First-principles data

When the Sb(Se) defect (site 1 of 2) in yttrium scandium indium selenide (YSc2In3Se6) (space group No. 12) (substitution level 1/18) is calculated with hybrid DFT (HSE06), the calculated largest eigenvalue gap in the neighborhood of the Fermi level is 0.571 eV and the calculated HOMO-LUMO energy gap ΔEHL is 0.000 eV.
When Ag2CuAsS4 (space group No. 82) is calculated with sX-LDA, the calculated largest eigenvalue gap in the neighborhood of the Fermi level is 1.355 eV and the calculated HOMO-LUMO energy gap ΔEHL is 1.355 eV.
When S substituting for Br (site 1 of 3) in NaGaBr4 (space group Pnma) (1 in 16) is calculated with r²SCAN+D3(BJ)-ATM, the calculated largest eigenvalue gap in the neighborhood of the Fermi level is 2.459 eV and the calculated HOMO-LUMO energy gap ΔEHL is 1.042 eV.
Measurements on SnO2 (Pbcn) find a band gap of 3.74 eV (film, optical transmission). When α-PbO2-type SnO2 (space group No. 60) is calculated with optPBE-vdW, the calculated largest eigenvalue gap in the neighborhood of the Fermi level is 1.447 eV and the calculated HOMO-LUMO energy gap ΔEHL is 1.447 eV.
When Mg3Cd2Zn3O8 (space group Cm) is calculated with RS-DDH, the calculated largest eigenvalue gap in the neighborhood of the Fermi level is 2.828 eV and the calculated HOMO-LUMO energy gap ΔEHL is 2.828 eV.
We ran HLE17 on MgGeAs2 (space group No. 122) and found that its calculated largest eigenvalue gap in the neighborhood of the Fermi level is 0.931 eV and its calculated HOMO-LUMO energy gap ΔEHL is 0.931 eV.
When undoped As2Se3 (amorphous) is measured, the optical gap is 1.75 eV (approximate). We ran vdW-DF2 on the B(As) defect (6-fold site) in As2Se3 (space group No. 12) (substitution level 1/12) and found that its calculated largest eigenvalue gap in the neighborhood of the Fermi level is 0.836 eV and its calculated HOMO-LUMO energy gap ΔEHL is 0.836 eV.
We ran DD-r²SCANH on P substituting for S in Rb2AgTaS4 (space group P-1) (1 in 16) (remark: doubtful) and found that its calculated largest eigenvalue gap in the neighborhood of the Fermi level is 2.544 eV.
We ran r²SCAN+D3(BJ)-ATM on the Si(Ga) defect (site 3 of 3) in indium gallium arsenide (InGa5As6) (space group No. 115) (substitution level 1/20) and found that its calculated largest eigenvalue gap in the neighborhood of the Fermi level is 0.581 eV and its calculated HOMO-LUMO energy gap ΔEHL is 0.000 eV.
We ran optB88-vdW on K4ZnAsP (space group No. 160) and found that its calculated largest eigenvalue gap in the neighborhood of the Fermi level is 0.805 eV and its calculated HOMO-LUMO energy gap ΔEHL is 0.805 eV.
When indium gallium aluminum antimonide (InGa5AlSb7) (space group No. 8) (two solute atoms far from each other) is calculated with hybrid DFT (HSE06), the calculated largest eigenvalue gap in the neighborhood of the Fermi level is 0.737 eV, the calculated HOMO-LUMO energy gap ΔEHL is 0.737 eV and the binding energy Eb of the defect pair (negative for attraction) is -0.018 eV.
When the Cu(Zn) defect (site 3 of 3) in cadmium zinc oxide (CdZn6O7) (space group No. 44) (substitution level 1/12) is calculated with r²SCAN+D4, the calculated largest eigenvalue gap in the neighborhood of the Fermi level is 0.296 eV and the calculated HOMO-LUMO energy gap ΔEHL is 0.296 eV.
When CuSiO3 (dehydrated dioptase, R-3) is measured, the band gap is 3.52 eV (powder, 300 K, UV-VIS reflectance). When CuSiO3 (space group No. 51) is calculated with HSE06+D3(BJ) (remark: not the ground state; doubtful), the calculated largest eigenvalue gap in the neighborhood of the Fermi level is 3.800 eV.
We ran hybrid DFT (HSE06) on the I(Cl) defect in a sheet of ScOCl (substitution level 1/8) and found that its calculated largest eigenvalue gap in the neighborhood of the Fermi level is 4.592 eV and its calculated HOMO-LUMO energy gap ΔEHL is 4.592 eV.
We ran RS-DDH on N substituting for B (4-fold site) in MgB4 (space group Pnma) (1 in 32) and found that its calculated largest eigenvalue gap in the neighborhood of the Fermi level is 0.829 eV and its calculated HOMO-LUMO energy gap ΔEHL is 0.829 eV.
When undoped WSe2 (P63/mmc) is measured, the band gap is 1.2 eV (indirect). We ran HSE06+D3(BJ) on Te substituting for W in 2H-WSe2 (space group P63/mmc) (1 in 8) and found that its calculated largest eigenvalue gap in the neighborhood of the Fermi level is 0.478 eV and its calculated HOMO-LUMO energy gap ΔEHL is 0.065 eV.
When the Ge(Pb)⁰ defect in Li2PbGeS3Se (space group No. 8) (32 atoms/cell) is calculated with DFT-PBEsol, the calculated largest eigenvalue gap in the neighborhood of the Fermi level is 1.712 eV and the calculated HOMO-LUMO energy gap ΔEHL is 1.712 eV.
When the V(O)⁰ defect (site 2 of 3) in strontium manganese oxide (Sr3Mn2O7) (space group No. 139) (48 atoms/cell) is calculated with TPSSh (remark: not the ground state), the calculated largest eigenvalue gap in the neighborhood of the Fermi level is 0.354 eV, the calculated HOMO-LUMO energy gap ΔEHL is 0.000 eV, the total spin magnetic moment of the cell is 26 μB and the maximum site-projected spin moment is 3.329 μB.
We ran revM06 on NaO2Cl (space group No. 15) and found that its calculated largest eigenvalue gap in the neighborhood of the Fermi level is 6.505 eV and its calculated HOMO-LUMO energy gap ΔEHL is 6.505 eV.
When the V(Te)⁰ defect (site 2 of 5) in ordered Cd0.2Hg0.2Zn0.6Te (space group No. 8) (30 atoms/cell) is calculated with hybrid DFT (HSE06) (remark: doubtful: the cell, or its vacuum, may be too small for this result), the calculated largest eigenvalue gap in the neighborhood of the Fermi level is 0.881 eV and the calculated HOMO-LUMO energy gap ΔEHL is 0.881 eV.
When the v(O)⁰ defect (next to 4 Mg and 2 V) in magnesium vanadium oxide (Mg3VO4) (space group No. 13) (32 atoms/cell) is calculated with PBEsol0, the calculated largest eigenvalue gap in the neighborhood of the Fermi level is 4.035 eV, the calculated HOMO-LUMO energy gap ΔEHL is 4.035 eV, the total spin magnetic moment of the cell is 0.000 μB and the maximum site-projected spin moment is 2.337 μB.
We ran hybrid DFT (HSE06) on the As(Sn) defect (6-fold site) in tin fluoride (Sn3F8) (space group No. 14) (substitution level 1/12) (remark: doubtful) and found that its calculated largest eigenvalue gap in the neighborhood of the Fermi level is 1.572 eV.
We ran r²SCAN+D3(BJ)-ATM+SOC on the Cu(Zn) defect in ZnIn3AsTe4 (space group No. 1) (substitution level 1/4) and found that its calculated largest eigenvalue gap in the neighborhood of the Fermi level is 0.781 eV and its calculated HOMO-LUMO energy gap ΔEHL is 0.000 eV.
When lithium hafnium bromide (Li2HfBr6) (space group No. 162) is calculated with HSE06+D3(BJ), the calculated largest eigenvalue gap in the neighborhood of the Fermi level is 4.293 eV and the calculated HOMO-LUMO energy gap ΔEHL is 4.293 eV.